Ti3VO8 in C2/m, #12 by PW91 -> net magnetic moment 0.08 μB/atom
HfTaV2Si4 in Pmmm, #47 by RPBE -> density of states within about 0.2 eV of the Fermi level 0.575 states/eV per atom
InGa3Se3S in P3m1, #156 by PET-OMat-S+D3(BJ) (machine-learned potential) -> elastic constant C44 10.95 GPa
Ca2AsVO6 in I4/m, #87 by PET-OMat-S (machine-learned potential) (remark: without LO-TO splitting) -> highest zone-center phonon frequency 712 cm-1
4H-Si in P63/mmc by Tersoff (force field) (remark: without LO-TO splitting) -> highest zone-center phonon frequency 536 cm-1; vs lab value: Si (diamond cubic, Fd-3m): highest zone-centre phonon = 520 cm⁻¹ (single crystal, micro-Raman)
2H β-gallium selenide, +2% biaxial strain in the (0001) plane by GW (G₀W₀@PBE) -> calculated band gap 1.22 eV; vs lab value: unstrained GaSe (P63/mmc): band gap = 2.0 eV
In3PAsSb in Cm, #8 by PBEsol -> volume 29.0 Å³/atom
NbSi7C8 in P3m1, #156 by SevenNet-l3i5 (machine-learned potential) -> shear modulus (Hill average) 101.8 GPa, Young's modulus (Hill average) 261.5 GPa, elastic constant C11 373.1 GPa, elastic constant C12 139.6 GPa, elastic constant C13 98.74 GPa, elastic constant C33 402.4 GPa